DFT results

| crystal | space group | case | functional | remark | result | observed |
|---|---|---|---|---|---|---|
| MnO | Pbca | - | r2SCAN+U | - | magnetic moment 0.0 Bohr magnetons per atom | - |
| Ag2SiO3 | P212121 | no spin | r2SCAN | - | formation energy -1.6 eV atom⁻¹ | - |
| MoMnIr6 | P-6m2 | - | r2SCAN+rVV10 | - | magnetic moment 0.0 Bohr magnetons per atom | - |
| NiCoSnO5 | P-1 | - | r2SCAN+U+rVV10 | - | calculated direct band gap 0.25 eV | - |
| TiCrMnC | P4/mmm | - | r2SCAN | - | formation energy -0.5 eV atom⁻¹ | - |
| MoF$_{3}$ | R-3c | - | r2SCAN+U+rVV10 | - | bulk modulus 37 GPa | - |
| Rb$_{3}$LiMn$_{2}$ScF$_{11}$ | C2/m | - | r2SCAN+U | - | cell volume per atom 15 Å3/atom | - |
| Ga2TiO4Se | Pbcm | - | r2SCAN+U+rVV10 | - | highest magnetic moment on any atom 0.34 Bohr magnetons; saturation magnetisation μ_0M_s 0.00 T; absolute value of the spin polarization at E$_{F}$ 0.00 %; energy gain of the FM state over the most stable alternative spin configuration -20 meV per magnetic atom | - |
| YScVFe$_{3}$(10-10) | P6$_{3}$mc | - | r2SCAN | - | work function Φ 3.1 eV | - |
| Nb$_{2}$Cu$_{2}$Be$_{15}$ | R-3m | - | r2SCAN | - | ρ 4.24 g/cm³; decomposition energy ΔE$_{d}$ (compound minus competing phases) 1 meV/atom; cohesive energy 4.30 eV atom⁻¹; electronic density of states at the Fermi level N(E$_{F}$) 0.21 per eV per atom | - |
| VO$_{2}$(M1) | P2$_{1}$/c | nonmagnetic calculation | r2SCAN | - | cell volume per atom 10 Å3/atom | VO2 (P21/c): volume 9.79 Å³/atom (diffraction) |
| Ti$_{2}$ReIr | Fm-3m | double counting: fixed, bands: r2scan, kelvin: 600 | r2SCAN+DMFT at 600 K with a fixed double counting | - | proportion of states on the magnetic ions at the poorer edge of the DMFT band gap, defined as 0 if the gap is absent or set by a broad band 0.00 % | - |
| Sr$_{3}$Fe$_{2}$Sc$_{2}$As$_{2}$O$_{5}$ | I4/mmm | - | r2SCAN | - | cell volume per atom 16 Å3/atom | - |
| Ru2Ag3As5 | Pnma | - | r2SCAN+rVV10 | - | formation energy 0.0 eV atom⁻¹ | - |
| CoNiIn$_{3}$ | C222 | - | LDA | the magnetic order is undecided | magnetic moment 0.2 Bohr magnetons per atom | - |
| LaCoHf$_{2}$N$_{4}$ | Cmcm | - | r2SCAN | the magnetic order is undecided | highest magnetic moment on any atom 1.69 Bohr magnetons; saturation magnetisation μ_0M_s 0.23 T; absolute value of the spin polarization at E$_{F}$ 79 %; energy gain of the FM state over the most stable alternative spin configuration 4 meV per magnetic atom | - |
| ScAs$_{3}$S$_{6}$ | P2$_{1}$/m | - | r2SCAN+rVV10 | - | ρ 3.38 g/cm³; decomposition energy ΔE$_{d}$ (compound minus competing phases) 110 meV/atom; cohesive energy 3.76 eV atom⁻¹ | - |
| CoRh$_{3}$O$_{6}$ | R3m | - | r2SCAN+U | - | ρ 7.01 g/cm³; decomposition energy ΔE$_{d}$ (compound minus competing phases) 17 meV/atom; electronic density of states at the Fermi level N(E$_{F}$) 0.23 per eV per atom | - |
| CsCl-type CaPd | Pm-3m | - | r2SCAN | - | ρ 5.65 g/cm³; cohesive energy 3.75 eV atom⁻¹; electronic density of states at the Fermi level N(E$_{F}$) 0.325 per eV per atom | - |
| Ca$_{2}$Sb$_{2}$O$_{7}$ | P2$_{1}$ | - | r2SCAN | - | formation energy -2.3 eV atom⁻¹ | - |
| YAgTa$_{2}$Te$_{6}$ | P-1 | - | r2SCAN+rVV10 | - | magnetic moment 0.0 Bohr magnetons per atom | - |
| Ca$_{2}$Mg$_{4}$NiS$_{7}$ | R-3m | - | HSE06 | - | calculated VBM–CBM gap 2.9 eV | - |
| CuZn$_{3}$O$_{4}$ | Pc | - | r2SCAN+U+rVV10 | - | cell volume per atom 12 Å3/atom | - |
| CaAl5P3 | P21/m | - | r2SCAN | - | formation energy -0.6 eV atom⁻¹ | - |
| Cu$_{2}$CdMn$_{3}$O$_{8}$ | P4$_{3}$32 | - | r2SCAN+rVV10 | - | formation energy -1.6 eV atom⁻¹ | - |
| Li$_{2}$NbN$_{2}$F | P-3m1 | - | r2SCAN | - | formation energy -1.8 eV atom⁻¹ | - |
| LaAl3Te6 | P4/ncc | - | r2SCAN+rVV10 | - | ρ 4.92 g/cm³; decomposition energy ΔE$_{d}$ (compound minus competing phases) 12 meV/atom; cohesive energy 3.90 eV atom⁻¹ | - |
| Cd$_{4}$MnFe$_{4}$Al$_{6}$S$_{20}$ | C2 | - | HSE06 | - | calculated direct band gap 2.48 eV | - |
| Pt$_{2}$TeSe$_{4}$ | P2$_{1}$/m | - | r2SCAN+rVV10 | - | cell volume per atom 22 Å3/atom | - |
| ZrTi$_{2}$Ni$_{3}$As | Pmm2 | - | r2SCAN | the magnetic order is undecided | magnetic moment 0.1 Bohr magnetons per atom | - |
| ordered Mg$_{0.8}$Hg$_{0.2}$O | P6$_{3}$/mmc | - | r2SCAN+rVV10 | - | magnetic moment 0.0 Bohr magnetons per atom | - |
| CuNi$_{9}$O$_{10}$ | P-1 | - | r2SCAN+U+rVV10 | - | cell volume per atom 9 Å3/atom | - |